First-principles data

* Pb2GeSbS5 [Cmc2_1]: r²SCAN+rVV10 E_form -0.46 eV/atom
* Mg7Al [P-6m2]: r2SCAN meta-GGA density of states at the Fermi level 0.37 per eV per atom
* Rb2MgGeTe4 [I-42m]: r²SCAN+rVV10 theoretical E_g^dir (with SOC) 1.17 eV
* PdPt6Sb2 [Immm]: r2SCAN meta-GGA interband ε_2 at 3 eV 13, interband ε_2 at 5 eV 7.9
* BaSr2CaAu [P4/mmm]: r2SCAN meta-GGA DOS(E_F) (with SOC) 0.97 per eV per atom
* CuSO4·H2O [P-1]: r²SCAN+rVV10 shifted to the HSE06 gap long-wavelength index of refraction 1.68, high-frequency dielectric constant ε_∞ 2.82, 589 nm refractive index 1.70, zero-frequency electronic birefringence Δn(0) 0.076, Δn(589 nm) 0.085, Abbe no. 40
* Mn3Pd2Au4 [P-1]: r2SCAN meta-GGA DOS(E_F) (with SOC) 0.32 per eV per atom
* Cs3LiFeO4 [Cc]: r²SCAN+U E_form -1.62 eV/atom
* LiCa2HgF8 [P-1]: r2SCAN meta-GGA nearest-neighbour Li–F distance 1.98 Å, nearest-neighbour Hg–F distance 2.07 Å, nearest-neighbour Ca–F distance 2.23 Å
* CsMnIO6 [P312]: r2SCAN meta-GGA per-atom electron population of the occupied O(2p) states 4.9, barycentre of the filled part of the O 2p band referenced to the valence band edge E_v -2.46 eV
* Sr2TiF7 [P21/c]: r²SCAN+U theoretical direct band gap 1.98 eV
* C6H14O2S2 [P-1]: r²SCAN+rVV10 volume 8.9 A^3/atom [measured: volume 9.92 Å³/atom (293 K, diffraction)]
* Tc2H [P-3m1]: r2SCAN meta-GGA E_form -0.09 eV/atom
* Ca4Al2Sn5 [P2/m], Mössbauer hyperfine parameters of 119Sn: r2SCAN meta-GGA site-averaged isomer shift δ_IS (CaSnO3 or SnO2 reference) 2.15 mm/s
* Na2Sc2RuO6 [C2/m]: r2SCAN meta-GGA nearest-neighbour Ru–O distance 2.03 Å, nearest-neighbour Sc–O distance 2.10 Å, nearest-neighbour Na–O distance 2.39 Å
* La2Ir3PtP4 [P-4m2]: r2SCAN meta-GGA La 5d contribution to N(E_F) in states per eV per La atom 0.38, La 4f contribution to N(E_F) in states per eV per La atom 0.079, Ir 5d contribution to N(E_F) in states per eV per Ir atom 0.40, Pt 5d contribution to N(E_F) in states per eV per Pt atom 0.49, P 3p contribution to N(E_F) in states per eV per P atom 0.21